Simulation summary

Formula; Space group; Case; Theory; Remark; Result; lab value
γ-copper monoiodide; -; -2.25% biaxial strain parallel to (111); GW (G0W0 from PBEsol); -; calculated Eg^dir 2.171 eV; unstrained CuI (sphalerite, F-43m): band gap 2.95 eV (298 K, direct)
CoPtNi; No. 44; -; DFT (PBEsol); -; average volume per atom 12.1 Å³/atom; -
Zr2InB; No. 194; +4.5% shear, axes [11-20] and [1-100]; MACE-MPA-0 (machine-learned potential); -; "energy difference ΔE with respect to the unstrained lattice 4.230 meV atom⁻¹; shearing stress 1.578 GPa"; -
BC8 germanium; -; -; Tersoff (force field); without LO-TO splitting; highest-frequency Γ mode without LO–TO splitting 300 cm^-1; Ge (diamond type, Fd-3m): highest zone-centre phonon 301 cm⁻¹ (Raman scattering)
GeSi2; No. 156; -; DFT (PBEsol); -; bulk modulus K 85 GPa; -
K2WCuF6; No. 225; -; DFT (PBEsol); -; calculated band gap Eg 0.30 eV; -
hexagonal barium dichloride; -; -; PBE+D3(BJ); -; average volume per atom 28.8 Å³/atom; BaCl2 (Fm-3m): volume 32.95 Å³/atom (diffraction)
ZrTi2VSi4; No. 25; -; DFT (PBEsol); -; average volume per atom 15.0 Å³/atom; -
2H-tungsten(IV) selenide; No. 194; -2.4% biaxial strain parallel to (0001); PBE+D3(BJ); without LO-TO splitting; highest-frequency Γ mode without LO–TO splitting 311 cm^-1; unstrained WSe2 (P63/mmc): highest zone-centre phonon 310 cm⁻¹ (resonant Raman scattering)
ordered In0.8Ga0.2As; No. 119; -; DFT-LDA; -; average volume per atom 26.5 Å³/atom; -
Na4NiV2O6; C2/m; -; PBE+U; -; average volume per atom 14.8 Å³/atom; -
CdZnBr2I2; No. 25; -; PBE+D3(BJ); -; "D_calc 4.794 g/cm³; average distance from each atom to its closest neighbor 2.610 angstrom; unit-cell edge length a 4.111 angstrom; b-axis length 4.147 angstrom; c-axis lattice parameter 12.02 angstrom; mean distance d_avg of the 4 nearest atoms from the Zn site 2.552 angstrom"; -
ordered InSb0.25As0.75; No. 156; -1.6% biaxial strain parallel to (0001); DFT (PBEsol); -; lattice strain Δd/d0 of the (0001) planes 0.958 %; -
monoclinic hafnium(IV) oxide; -; -1% biaxial strain parallel to (001); PET-OMat-S (machine-learned potential); -; "energy difference ΔE with respect to the unstrained lattice 2.969 meV atom⁻¹; average in-plane stress (σxx + σyy)/2 (tensile > 0) -4.130 GPa"; -
Co2Ni; No. 164; -; rSCAN; doubtful: it includes the strain energy of another functional's geometry; ΔHf 0.00 eV atom⁻¹; -
NbWTaS6; -; freestanding sheet; WC; -; ionization potential 5.82 eV; -
Zn3AsBi; No. 67; -; DFT (PBE); -; electronic density of states near the Fermi level (within about 0.2 eV) 0.251 states/eV per atom; -
HfGeTi2O8; No. 3; -; DFT (PBEsol); -; ΔHf -2.90 eV atom⁻¹; -
Ni3Cu; No. 139; -; PET-OMat-S (machine-learned potential); -; ΔHf 0.03 eV atom⁻¹; -
zinc-blende GaP; F-43m; -; DFT-LDA; -; calculated band gap Eg 1.43 eV; band gap 2.26 eV (approximate)
ordered Sn0.2Si0.3Ge0.5; No. 119; -2.4% [110] uniaxial strain; GFN1-xTB (tight binding); -; "energy difference ΔE with respect to the unstrained lattice 2.865 meV atom⁻¹; uniaxial stress (tension positive) -1.493 GPa"; -
Hf4C3N; No. 166; -; DFT (PBE); -; average volume per atom 12.2 Å³/atom; -
monoclinic WO3; P21/c; -; DFT (PBE); doubtful; average electron effective mass 0.35 m₀; electron mass 0.9 m_e (298 K, approximate value)
LiHgB12; No. 191; in the LiHgC12 lattice; RPBE; doubtful: it relaxed to a cell whose proportions differ from the given one's by over 8%; electronic density of states near the Fermi level (within about 0.4 eV) 0.356 states/eV per atom; -
FeCo3; Cmmm; -2.4% biaxial strain in the (001) plane; DFT (PBEsol); -; "distance from cobalt to the furthest atom in its first coordination sphere 2.527 angstrom; lattice strain Δd/d0 of the (001) planes 1.991 %"; -
Tl3SbS3; No. 160; +6.75% shear, axes [0001] and [1-100]; r2SCAN meta-GGA; -; directional harmonic mean hole mass ⟨1/mh*⟩⁻¹ 0.372 m₀; unstrained Tl3SbS3 (R3m): hole mass 0.196 m_e (light holes, 10 K, from exciton line shapes in wavelength-modulated reflection)
LaZn3Si2; No. 191; -; PET-MAD-S 1.6 (machine-learned potential); -; ΔHf -0.21 eV atom⁻¹; -
In3Na5O4; No. 3; -; PBEsol+D3(BJ); -; electronic density of states near the Fermi level (within about 0.4 eV) 0.129 states/eV per atom; -
SnGeSe2; R-3m; -1.2% biaxial strain in the (0001) plane; revTPSS; -; calculated band gap Eg 0.00 eV; -
Ba2SnTiO6; No. 123; -3% biaxial strain parallel to (001); DFT (PBE); -; average volume per atom 13.4 Å³/atom; -
ordered MoS1.5Se0.5; No. 156; -0.5% [11-20] uniaxial strain; DFT-LDA; -; average volume per atom 17.5 Å³/atom; -
YAlO3; R-3c; +1.5% uniaxial strain along [0001]; DFT (PBEsol); without LO-TO splitting; highest-frequency Γ mode without LO–TO splitting 754 cm^-1; -